Calculated properties

Na4P2Se6 [Cmce] / HSE06 / calculated band gap 2.92 eV
CaLaO2I [Cmcm] / HSE06 / calculated band gap 4.61 eV
wurtzite-stannite Cu2CdGeS4 / HSE06 / calculated band gap 1.68 eV [lab value: band gap = 2.05 eV (orthorhombic wurtzite-like, quoted from earlier experiment)]
Rb2PtZn [P-3m1] / HSE06 / calculated band gap 0.00 eV
RhTeCl [C2/m] / r2SCAN+rVV10 / calculated band gap 0.90 eV [lab value: band gap = 0.7 eV (295 K, transmission EELS excitation onset)]
Ca2Nb2O7 [Cc] / HSE06 / calculated band gap 3.20 eV [lab value: Ca2Nb2O7 (phase not stated): band gap = 4.3 eV (powder)]
BiTaO4 [C2/c] / HSE06 / calculated band gap 4.22 eV [lab value: BiTaO4 (phase not stated): band gap = 2.7 eV]
Ga3Al2SbAs4 [Cm] / an optimally tuned hybrid with spin-orbit coupling / calculated band gap 1.56 eV
Zn2AuAlSe4 [I-4] / HSE06 / calculated band gap 1.60 eV
MnAgAs [P4/nmm] / HSE06 / calculated band gap 0.89 eV
MgAuSn [Pnma] / PBE / calculated band gap 0.00 eV
Zn(NO3)2 [R3] / DD-r2SCANH with spin-orbit coupling / calculated band gap 7.69 eV